First-principles data

Li2NbBiO6 [R3], neutral Li vacancy (site 2 of 2), 40-atom cell, from the pure elements
functional: DFT (PBEsol)
defect formation energy: 5.43 eV

tetragonal gamma-lithium aluminate, Cd replacing Li, 12.5% Cd doping
functional: revPBE
remark: doubtful
net spin moment of the cell: 0.260 μB
largest spin moment on one atom: 0.083 μB

oP10-iron tetraboride
functional: PET-OMat-S (machine-learned potential)
volume: 7.2 Å³ per atom
lab value: volume 7.28 Å³/atom (diffraction)

TaWMo [I4mm, no. 107], neutral Mo-on-W antisite defect, 27-atom supercell
functional: DFT (r2SCAN)
density of states within about 0.4 eV of the Fermi level: 0.418 states/eV per atom

Mg3Cd3SeTe5 [P3m1, no. 156]
functional: mBJ
calculated widest gap near the Fermi level: 1.726 eV
calculated gap between filled and empty levels: 1.726 eV

MnP-type platinum monogermanide [Pnma, no. 62], (001)-oriented surface, 9.1 Å thick film
functional: DFT-LDA
work function: 4.90 eV

In2BN3 [Cmc21, no. 36]
functional: PET-MAD-S 1.6 (machine-learned potential)
energy of formation: -0.30 eV per atom

BiInSe3, neutral missing In atom in a sheet, pure-element reservoirs, 35-atom supercell
functional: DFT (PBE)
remark: doubtful: it includes the strain energy of another functional's geometry
defect formation energy: 3.98 eV

half-Heusler ScNiSb [F-43m, no. 216], (110)-oriented surface, 6.4 Å thick film
functional: DFT (PBEsol)
surface energy: 1.60 J/m²

HgGeN2 [P3m1, no. 156]
functional: AM05
density of states within about 0.4 eV of the Fermi level: 0.169 states/eV per atom

In4CN3 [Pm-3m, no. 221], neutral native N interstitial, pure-element reservoirs, 32-atom supercell
functional: SevenNet-l3i5 (machine-learned potential)
defect formation energy: -0.86 eV

Au4N3Br2Cl [C2, no. 5]
functional: PBE+D3(BJ)
remark: doubtful: it includes the strain energy of another functional's geometry
energy of formation: 0.82 eV per atom

ordered Hf0.75Zr0.25O2 [Pmm2, no. 25]
functional: DFT (PBE)
calculated widest gap near the Fermi level: 4.483 eV
calculated gap between filled and empty levels: 4.483 eV

Cs3KNa4Se4 [P-43m]
functional: PBEsol+D3
remark: doubtful: the cell and its end members may not have kept one structure
energy of mixing from KNaSe and CsNaSe in the F-43m structure: 5.551 meV/atom

Sc2TaNbN4 [P-6m2, no. 187], (11-20)-oriented surface, 7.7 Å thick film
functional: DFT (PBEsol)
work function: 2.92 eV

LaMn2Si2 [I4/mmm, no. 139], (101)-oriented surface, 3.7 Å thick film
functional: DFT-LDA
work function: 4.83 eV

AlTaO4 [P2/c], (001) surface, 9.8 Å film
functional: SCAN
electron affinity: 3.67 eV

ZnSiN2 (zinc silicon nitride) [P3m1, no. 156]
functional: RPBE
mean electron mass: 0.23 electron masses

1T-vanadium ditelluride [P-3m1, no. 164]
functional: vdW-DF-C09
net moment: 0.38 μB per atom

In2Ga2SbP3 [Cmm2, no. 35]
functional: WC
energy of mixing from In4SbP3 and Ga4SbP3 in the P-43m structure: 17.24 meV/atom

LaAl2Pb2 [P-3m1, no. 164], (10-11)-oriented surface, 10.9 Å thick film
functional: DFT-LDA
density of states within about 0.2 eV of the Fermi level: 0.496 states/eV per atom

Mg2Ge3O8 [C2/m, no. 12], (100)-oriented surface, 4.9 Å thick film
functional: PBE+D3(BJ)
electron affinity: 2.10 eV

ordered Mg0.5Cd0.5Se [R3m, no. 160], (11-20)-oriented surface, 10.8 Å thick film
functional: HSE06@PBE
calculated band gap: 2.67 eV

simple cubic germanium [Pm-3m, no. 221]
functional: LAK
density of states within about 0.4 eV of the Fermi level: 0.430 states/eV per atom

γ-gallium selenide [R3m, no. 160], neutral Se-on-Ga antisite defect (site 1 of 2), biaxially strained by +2% in the (0001) plane, cell of 28 atoms
functional: r2SCAN+rVV10
calculated widest gap near the Fermi level: 0.772 eV
calculated gap between filled and empty levels: 0.000 eV
lab value: undoped GaSe (R3m): band gap 2.0 eV

R8 Si [R-3]
functional: WC
calculated band gap: 0.00 eV
lab value: Si (diamond cubic, Fd-3m): band gap 1.12 eV (300 K, absorptance spectroscopy with Tauc analysis)

Fe3Co2Ni [P4/mmm], (110) surface, 6.0 Å film
functional: DFT (PBEsol)
density of states within about 0.2 eV of the Fermi level: 0.792 states/eV per atom
spin polarisation near the Fermi level: -50.91 %
largest spin moment on one atom: 2.869 μB

WReO6 [Cmmm, no. 65]
functional: DFT (r2SCAN)
density of states within about 0.4 eV of the Fermi level: 0.210 states/eV per atom

AgAl [R-3m], (11-20) surface, 10.2 Å film
functional: PET-OMAD-S (machine-learned potential)
surface energy: 1.16 J/m²

HfTa2Si6 [C222, no. 21], (001)-oriented surface, 19.9 Å thick film
functional: WC
density of states within about 0.2 eV of the Fermi level: 0.386 states/eV per atom

tetragonal ZrOS [P4/nmm], neutral Li interstitial, 24-atom cell, from the pure elements
functional: DFT (PBE)
defect formation energy: 1.58 eV

3R-tungsten disulfide, 2D form, 1 layer thick
functional: DFT (PBE)
calculated band gap: 1.98 eV
lab value: WS2 (R3m): optical gap 2.02 eV (film, 1 layer, photoluminescence band centre)